Computed values

MgHgS2 [R3m], Cl substituting for S (next to 1 Hg and 3 Mg), 1 in 14; PBE; lattice parameter a: 4.190 Å; unit-cell parameter c: 20.25 Å; ⟨d⟩ from the doped site to its 4 NNs: 2.868 Å; ΔV/V (per-atom volumes): 2.923 %
NiTi2 [#225], Pt_Ni, 1/8 substitution; PBEsol; lattice parameter a: 5.805 Å; ⟨d⟩ from the doped site to its 8 NNs: 2.600 Å; ΔV/V (per-atom volumes): 1.925 %
2H-aluminum phosphide; PBEsol; lattice parameter a: 3.861 Å; unit-cell parameter c: 6.339 Å
Ti4CN3 [#166], Cl_C, 1/4 substitution; r2SCAN; lattice parameter a: 3.047 Å; unit-cell parameter c: 29.84 Å; ⟨d⟩ from the doped site to its 6 NNs: 2.376 Å; ΔV/V (per-atom volumes): 3.256 %
ordered In0.5Al0.5P [#156]; PBEsol; lattice parameter a: 3.996 Å; unit-cell parameter c: 6.582 Å
BiSbTe3, two-dimensional crystal; PBEsol; lattice parameter a: 4.287 Å; b lattice parameter: 7.439 Å; nearest-neighbor distance averaged over all atoms: 3.035 Å; vertical height h between the lowest and highest atoms: 7.421 Å; average distance d_avg from Bi to the 6 nearest atoms: 3.129 Å
palladosilicide (palladium silicide), Ga_Si (site 2 of 2), 11.1% Ga doping; r2SCAN; lattice parameter a: 6.493 Å; unit-cell parameter c: 3.516 Å; ⟨d⟩ from the doped site to its 9 NNs: 2.535 Å; ΔV/V (per-atom volumes): 0.746 %
CoNi3Si4 [#146], Ga_Si (next to 1 Co, 6 Ni and 6 Si), 1/16 substitution; PBE; lattice parameter a: 6.354 Å; unit-cell parameter c: 7.796 Å; ⟨d⟩ from the doped site to its 13 NNs: 2.610 Å; ΔV/V (per-atom volumes): 0.630 %
GaAlPSb [#160], Ge_Sb (next to 1 Al and 3 Ga), 1/8 substitution; PBEsol; lattice parameter a: 4.057 Å; unit-cell parameter c: 40.43 Å; ⟨d⟩ from the doped site to its 4 NNs: 2.420 Å; ΔV/V (per-atom volumes): -1.764 %
IrCuAl4 [#97]; PBE; lattice parameter a: 6.075 Å; unit-cell parameter c: 5.008 Å; mass per unit volume: 6.535 g/cm3; nearest-neighbor distance averaged over all atoms: 2.569 Å; shortest interatomic distance: 2.504 Å
BaPbAlTaO6 [#119], Cl_O, 1/18 substitution; PBEsol; lattice parameter a: 5.552 Å; unit-cell parameter c: 8.475 Å; ⟨d⟩ from the doped site to its 2 NNs: 2.514 Å; ΔV/V (per-atom volumes): 6.632 %
Fe2CoNi [#123]; PBEsol; lattice parameter a: 2.480 Å; unit-cell parameter c: 21.03 Å
cubic gallium arsenide, Ge_As, 1/16 substitution; PBEsol; lattice parameter a: 5.691 Å; ⟨d⟩ from the doped site to its 4 NNs: 2.426 Å; ΔV/V (per-atom volumes): 0.069 %
Ge3N4 (germanium nitride) [#220], S_N, 1/16 substitution; PBE; lattice parameter a: 7.021 Å; ⟨d⟩ from the doped site to its 3 NNs: 2.270 Å; ΔV/V (per-atom volumes): 5.465 %
Sn3CGe2 [#156]; PBEsol; lattice parameter a: 4.062 Å; unit-cell parameter c: 10.14 Å; mass per unit volume: 5.885 g/cm3; nearest-neighbor distance averaged over all atoms: 2.419 Å; shortest interatomic distance: 2.196 Å
ordered Cs0.5Rb0.5Br [#123]; PBE; lattice parameter a: 4.291 Å; unit-cell parameter c: 8.603 Å; mass per unit volume: 3.964 g/cm3; nearest-neighbor distance averaged over all atoms: 3.697 Å; average distance d_avg from Cs to the 8 nearest atoms: 3.767 Å
ZrRuO4 [Cmmm]; PBE; lattice parameter a: 6.673 Å; b lattice parameter: 6.721 Å; unit-cell parameter c: 3.212 Å
ordered CdS0.5Se0.5 [#123]; PBEsol; lattice parameter a: 3.898 Å; unit-cell parameter c: 5.524 Å
InGaBAs3 [#156], Sn_As (next to 3 B and 1 Ga), 1/12 substitution; PBE; lattice parameter a: 3.942 Å; unit-cell parameter c: 10.01 Å; ⟨d⟩ from the doped site to its 4 NNs: 2.491 Å; ΔV/V (per-atom volumes): 1.005 %
ordered NbAs0.25P0.75 [#25], biaxially strained by -2% in the (001) plane (tetragonal {001}); PBEsol; lattice parameter a: 3.271 Å; b lattice parameter: 3.290 Å; unit-cell parameter c: 11.61 Å
ordered Sn0.125Si0.375Ge0.5 [#1]; PBE; lattice parameter a: 4.071 Å; b lattice parameter: 7.051 Å; unit-cell parameter c: 13.48 Å
wurtzite InN [P63mc], C substituting for N, 1 in 18; r2SCAN; lattice parameter a: 3.551 Å; unit-cell parameter c: 5.759 Å; ⟨d⟩ from the doped site to its 4 NNs: 2.178 Å; ΔV/V (per-atom volumes): 0.516 %
BaMg2N2 [#10]; PBE; lattice parameter a: 4.518 Å; b lattice parameter: 3.454 Å; unit-cell parameter c: 6.314 Å; mass per unit volume: 3.851 g/cm3; nearest-neighbor distance averaged over all atoms: 2.207 Å; angle β between the conventional lattice vectors a and c: 110.5 deg
thorium digermanide (ThGe2) [#65], Ba incorporated on the Th sublattice, 25% Ba doping; r2SCAN; lattice parameter a: 4.045 Å; b lattice parameter: 17.51 Å; unit-cell parameter c: 4.233 Å; ⟨d⟩ from the doped site to its 10 NNs: 3.359 Å; ΔV/V (per-atom volumes): 6.327 %
GaAl5N3P3 [#8], Ge_Al (site 1 of 5), 1/15 substitution; PBE; lattice parameter a: 12.78 Å; b lattice parameter: 3.561 Å; unit-cell parameter c: 8.517 Å; ⟨d⟩ from the doped site to its 3 NNs: 2.148 Å; ΔV/V (per-atom volumes): 1.461 %
fluorite-type cobalt disilicide; LDA; lattice parameter a: 5.285 Å; mass per unit volume: 5.178 g/cm3; nearest-neighbor distance averaged over all atoms: 2.289 Å; shortest interatomic distance: 2.289 Å [experimental value: a = 5.376 Å (fluorite type), density 4.94 g/cm³ (cubic, theoretical density)]
Sr2TiSnO6 [#123]; r2SCAN; lattice parameter a: 5.638 Å; unit-cell parameter c: 4.002 Å; mass per unit volume: 5.714 g/cm3; nearest-neighbor distance averaged over all atoms: 2.138 Å; average distance d_avg from Sr to the 12 nearest atoms: 2.823 Å
RbAuI2Br [#2]; PBEsol (remark: doubtful); lattice parameter a: 7.597 Å; unit-cell parameter c: 8.281 Å; average I nearest-neighbor distance: 2.649 Å; average Br nearest-neighbor distance: 2.469 Å
ordered Ge0.5Si0.5O2 [#65], F_O (next to 2 Ge and 1 Si), 1/16 substitution; r2SCAN; lattice parameter a: 6.174 Å; b lattice parameter: 6.160 Å; unit-cell parameter c: 2.802 Å; ⟨d⟩ from the doped site to its 3 NNs: 2.004 Å; ΔV/V (per-atom volumes): 3.857 %
TiCd [#129]; PBEsol; lattice parameter a: 2.860 Å; unit-cell parameter c: 8.915 Å; mass per unit volume: 7.301 g/cm3; nearest-neighbor distance averaged over all atoms: 2.835 Å; shortest interatomic distance: 2.810 Å [experimental value: a = 2.904, c = 8.954 Å (X-ray powder photographs)]
Hf5C4N [R-3m]; r2SCAN; lattice parameter a: 3.265 Å; unit-cell parameter c: 39.90 Å
NbWSe2Te2 [#187], Ta_W, 25% Ta doping; rev-vdW-DF2; lattice parameter a: 3.501 Å; unit-cell parameter c: 13.40 Å; ⟨d⟩ from the doped site to its 6 NNs: 2.791 Å; ΔV/V (per-atom volumes): 1.014 %